DFT results

Task: estimate the HSE06 result for ZnPdZr4 (No. 123).
Answer: lowest optical phonon at the zone centre (negative if imaginary) 84.25 cm⁻¹

Task: estimate the PBEsol result for otavite (CdCO3) (No. 167) (at 4.5 GPa).
Answer: bulk modulus 124 GPa
As measured, CdCO3 (calcite structure, R-3c) has a bulk modulus of 97 GPa (powder, 300 K, high-pressure energy-dispersive XRD).

Q: What does r2SCAN give for SnMgO3 (No. 63)?
A: The volume is 10.8 Å³/atom.

Task: estimate the HSE06 result for Cs4PI (No. 166).
Answer: energy of formation -0.70 eV/atom

Q: What does PBEsol give for CsScS2 (P63/mmc)?
A: The long-wavelength refractive index (mean over directions) is 2.482 and the birefringence (extraordinary less ordinary index) is -0.218.

Task: estimate the PET-OMat-S (machine-learned potential) result for InLa3Mg2 (No. 65).
Answer: bulk modulus 36 GPa

Task: estimate the PET-MAD-S 1.6 (machine-learned potential) result for SnPtPdSc (No. 216).
Answer: energy of formation -0.93 eV/atom

Q: What does PBEsol give for ordered In0.25Ga0.25Al0.5N (No. 121) (+2.4% biaxial strain in the (001) plane, other dimensions held)?
A: The lowest optical phonon at the zone centre (negative if imaginary) is 167.0 cm⁻¹.